First-principles data

Al3Ga3In2N8 [Pm] / HSE06@PBE / theoretical electronic band gap: 2.10 eV
Si3As4 [P31c], -2.4% biaxial strain in the (0001) plane / HSE03 (remark: doubtful: the step to a band edge, which was taken from another method's bands, may not hold here) / theoretical electronic band gap: 0.58 eV
Ni9Fe2Mn [Cmmm], +1.6% biaxial strain in the (001) plane, other dimensions held / LDA / theoretical electronic band gap: 0.00 eV
SrBi2Te4, sheet / WC / theoretical electronic band gap: 1.17 eV
TiGe [F-43m] / GW (G0W0 from PBE) (remark: doubtful: the step to a band edge, which was taken from another method's bands, may not hold here) / theoretical electronic band gap: 0.44 eV
Zn3CdSe2Te2 [Pm] / r2SCAN / theoretical electronic band gap: 1.09 eV
Mg5CdTe6 [C2], +1% uniaxial strain along [010] / HSE06@PBE / theoretical electronic band gap: 0.99 eV
GeSi3O8 [P3], -1% biaxial strain in the (0001) plane / PBE0@PBE / theoretical electronic band gap: 7.52 eV
Zn6SSe3Te2 [P3m1] / PBEsol+D3(BJ) / theoretical electronic band gap: 0.34 eV
InGa2Sb3 [P3m1] / rev-vdW-DF2 / theoretical electronic band gap: 0.00 eV
rock-salt bismuth monoselenide / LDA / theoretical electronic band gap: 0.00 eV
cubic BaZrO3 [Pm-3m], +1.6% uniaxial strain along [111] / HSEsol / theoretical electronic band gap: 4.58 eV [measured: unstrained BaZrO3 (perovskite, Pm-3m): band gap 5.0 eV (powder, optical spectroscopy)]
tungsten carbide (WC) [P6_3mc], +3.6% biaxial strain in the (0001) plane / PBE / theoretical electronic band gap: 0.00 eV [measured: unstrained WC (P-6m2): band gap 0 eV (a metal, no gap)]
Ga2Au2ZrSr [Imm2], at 0.5 GPa / revTPSS / theoretical electronic band gap: 0.00 eV
chromium thiophosphate (CrPS4) [C2/m] / rev-vdW-DF2 / theoretical electronic band gap: 0.52 eV [measured: optical gap 1.4 eV (optical absorption edge)]
SrSi2 [P-3m1] / LDA / theoretical electronic band gap: 0.00 eV [measured: SrSi2 (P4132): band gap 0.04 eV (infrared optical conductivity)]
RhPt [R-3m], -4.5% biaxial strain in the (10-10) plane, other dimensions held / PBEsol / theoretical electronic band gap: 0.00 eV
tungsten dinitride (WN2) [P6_3/mmc] / HSE06@PBE / theoretical electronic band gap: 1.95 eV
ZrSi5N8 [F-43m] / GFN1-xTB (tight binding) / theoretical electronic band gap: 2.05 eV
ordered Hf0.2Ti0.8N [R-3m] / r2SCAN / theoretical electronic band gap: 0.00 eV
monoclinic indium germanate, +1.6% uniaxial strain along [100], other dimensions held / HSE06@PBE / theoretical electronic band gap: 3.36 eV [measured: unstrained In2Ge2O7 (C2/m): band gap 4.43 eV]
ordered Cs0.75Rb0.25F [Cmmm], -1.5% uniaxial strain along [100] / PBE0@PBE / theoretical electronic band gap: 8.00 eV
SbBP2 [P3m1], on the lattice of AlBP2 / HSE06 / theoretical electronic band gap: 0.00 eV
tetragonal PWO / HSE06@PBE / theoretical electronic band gap: 4.46 eV [measured: band gap 3.9 eV (scheelite)]
Al2GaN3 [P3m1] / HSE06@PBE / theoretical electronic band gap: 4.08 eV [measured: Al2GaN3 (alloy, P63mc): band gap 4.87 eV (film, optical transmittance and reflectance)]
titania (TiO2) [C2] / r2SCAN / theoretical electronic band gap: 4.23 eV [measured: TiO2 (phase not stated): band gap 3.0 eV (298 K)]
Sn2RbAs3O12 [R-3] / PBEsol+D3 / theoretical electronic band gap: 2.52 eV
NaCl-type gallium(II) telluride, at 4 GPa / r2SCAN / theoretical electronic band gap: 0.00 eV [measured: GaTe (C2/m) at ambient pressure: band gap 1.66 eV (298 K)]
smithsonite (ZnCO3) [R-3c] / GW (G0W0 from PBE) / theoretical electronic band gap: 6.16 eV
SnTiSSe3, two-dimensional crystal / HSEsol / theoretical electronic band gap: 0.00 eV
Al2Ga [C2/c], at 16 GPa / r2SCAN+D3(BJ) / theoretical electronic band gap: 0.00 eV
quadruple perovskite CCTO, -1.5% biaxial strain in the (111) plane / PBEsol / theoretical electronic band gap: 0.00 eV [measured: unstrained CaCu3Ti4O12 (Im-3): band gap 1.27 eV (indirect)]